{"formula": "(001) rock-salt MgSe surface", "sg": "Fm3̄m", "case": "8.2 Å thick film", "xc": "LDA", "electron affinity (EA) [eV]": 3.76}
{"formula": "Ge1 Sb2 Se2 Te2", "sg": "R3m", "case": "neutral Sb vacancy defect (next to 6 Se), 28-atom cell, μi = μi(pure element)", "xc": "rVV10", "defect formation energy [eV]": 1.29}
{"formula": "Al2 Ga1 In1 N4", "sg": "Pm", "xc": "PBE", "vt (polycrystal) [km/s]": 4.297, "Debye temperature derived from elastic moduli [K]": 618.9}
{"formula": "TaSe2", "sg": "P63/mmc", "case": "sheet, 2 layers", "xc": "LDA", "work function [eV]": 5.67, "measured": "TaSe2 (P63/mmc): work function = 5.5 eV (film, 4 layers, in-situ ultraviolet photoemission)"}
{"formula": "(100) Au2 Ca2 Pb1 surface", "sg": "P4/mbm", "case": "7.9 Å thick film", "xc": "revPBE", "remark": "doubtful: it includes the strain energy of another functional's geometry", "surface energy σ [J/m^2]": 0.63}
{"formula": "Mo1 Os1", "sg": "P6̄m2", "xc": "PBEsol", "V/N [Å³/atom]": 14.5}
{"formula": "Mg1 O2 Zn1", "case": "film with its surfaces parallel to the (112̄0) planes, approx. thickness: 8 Å, orientation: {110} (parent cubic basis)", "xc": "PBEsol", "calculated minimum direct band gap [eV]": 2.029}
{"formula": "Ga1 In1 N2", "sg": "P4̄m2", "xc": "GFN1-xTB (tight binding)", "Debye temperature derived from elastic moduli [K]": 350.1}
{"formula": "As1 Mg1 P1 Si1", "sg": "I2₁2₁2₁", "xc": "LDA", "formation energy from the elements [eV atom⁻¹]": -0.34}
{"formula": "rock-salt SnAs", "sg": "Fm-3m", "case": "(001) surface, 14.3 Å film", "xc": "WC", "remark": "doubtful", "surface energy σ [J/m^2]": 0.53}
{"formula": "2H-PbI2", "sg": "P-3m1", "case": "sheet, 2 layers", "xc": "r²SCAN+D3(BJ)", "average distance from each atom to its closest neighbor [Å]": 3.244, "z_max − z_min of the atomic positions [Å]": 10.84, "mean interlayer d-spacing [Å]": 7.085}
{"formula": "(100) Bi1 Nb1 O8 Si2 surface", "sg": "I4̄m2", "case": "3.4 Å thick film", "xc": "PBE", "valence band maximum below the vacuum level [eV]": 6.53}
{"formula": "Bi1 S3 Sb3 Te3", "case": "Sn-for-Sb substitution (site 2 of 3) in a sheet, substitution level 1/6", "xc": "r2SCAN", "unit-cell parameter a [Å]": 4.145, "unit-cell parameter b [Å]": 7.264, "z_max − z_min of the atomic positions [Å]": 7.025, "doped-site bond distance d_avg, averaged over the 6 nearest neighbours [Å]": 2.891, "areal strain based on area per atom [%]": 0.736}
{"formula": "NiFe", "sg": "R-3m", "case": "(10-11) surface, 4.3 Å film", "xc": "PBEsol", "electronic density of states near the Fermi level (within about 0.2 eV) [states/eV per atom]": 1.209, "electron spin polarization in an energy window around EF [%]": -68.80, "largest on-site spin moment [Bohr magnetons]": 2.774}
{"formula": "L12 Pt3Zn", "sg": "Pm-3m", "case": "(111) surface, 4.5 Å film", "xc": "PBEsol", "work function [eV]": 5.41}
{"formula": "As1 Ga2 P1", "sg": "R3m", "case": "neutral Ga on the P site (site 1 of 2), 32-atom cell, μi = μi(pure element)", "xc": "WC", "remark": "doubtful: it includes the strain energy of another functional's geometry", "defect formation energy [eV]": 2.14}